Computed values

Q: What does r2SCAN meta-GGA give for the titanium osmium iridium germanide Ti2OsIr2Ge2 [F-43m]?
A: The volume is 15 Å³/atom.

Task: estimate the r2SCAN+rVV10 result for SrLaY2NiBi3S [R3m].
Answer: volume 29 Å³/atom

Task: estimate the r2SCAN meta-GGA result for the barium tantalum oxide BaTaO3 [Pm-3m].
Answer: volume 14 Å³/atom

Q: What does r2SCAN+rVV10 give for the terbium yttrium telluride Tb6YTe8 [Fm-3m]?
A: The volume is 31 Å³/atom.

Task: estimate the DFT (PBEsol) result for the potassium niobium oxide KNb13O33 [Pmmm].
Answer: volume 15 Å³/atom

Q: What does r2SCAN meta-GGA give for orthorhombic dicalcium silicide?
A: The volume is 28 Å³/atom.

Q: What does HSE06 hybrid DFT give for the copper magnesium oxide CuMg4O5 [Pnnm]?
A: The volume is 9 Å³/atom.

Task: estimate the r2SCAN+rVV10 result for BaLaRhPd [Pmmn].
Answer: volume 27 Å³/atom

Q: What does r2SCAN meta-GGA give for Pd5Tl3 [P-3m1]?
A: The volume is 18 Å³/atom.

Task: estimate the r2SCAN meta-GGA result for Sc7Hg4B12 [R-3m].
Answer: volume 13 Å³/atom

Task: estimate the r2SCAN+rVV10 result for the potassium zirconium nitride KZr3N4 [R-3m].
Answer: volume 14 Å³/atom

Q: What does r2SCAN meta-GGA give for Al2TiO5 (aluminium titanate) [C2/m]?
A: The volume is 11 Å³/atom.

Q: What does r2SCAN meta-GGA give for Li2ZrN2 [P-3m1]?
A: The volume is 10 Å³/atom.

Q: What does r2SCAN meta-GGA give for the tungsten germanide W3Ge [P4/nmm]?
A: The volume is 16 Å³/atom.

Q: What does r2SCAN+rVV10 give for intermetallic Pt2Ga2Al [P3m1]?
A: The volume is 16 Å³/atom.

Task: estimate the r2SCAN meta-GGA result for NaAg3Ru2(SO4)6 [C2/m].
Answer: volume 13 Å³/atom

Q: What does r2SCAN meta-GGA give for Na2LaNiAl21O35 [P-1]?
A: The volume is 10 Å³/atom.

Task: estimate the r2SCAN meta-GGA result for Ba2NdSbO6 [R-3].
Answer: volume 16 Å³/atom
Experiment gives Ba2NdSbO6 (Fm-3m) a volume of 15.59 Å³/atom (diffraction).

Task: estimate the r2SCAN+rVV10 result for Sr(NO3)2 (strontium nitrate) [Pa-3].
Answer: volume 13 Å³/atom
Measurements on it find a volume of 13.23 Å³/atom (diffraction).

Task: estimate the r2SCAN+rVV10 result for Rb2HfSI4 [P4/mmm].
Answer: volume 41 Å³/atom

Task: estimate the r2SCAN+rVV10 result for the cesium thallium telluride CsTlTe2 [C2/c].
Answer: volume 44 Å³/atom

Task: estimate the optB86b-vdW result for the potassium niobium telluride KNbTe2 [P63/mmc].
Answer: volume 28 Å³/atom

Task: estimate the r2SCAN meta-GGA result for the scandium niobium oxide Sc11Nb3O24 [P1].
Answer: volume 11 Å³/atom

Q: What does DFT (PBEsol) give for ZnTeO4 [P2/c]?
A: The volume is 11 Å³/atom.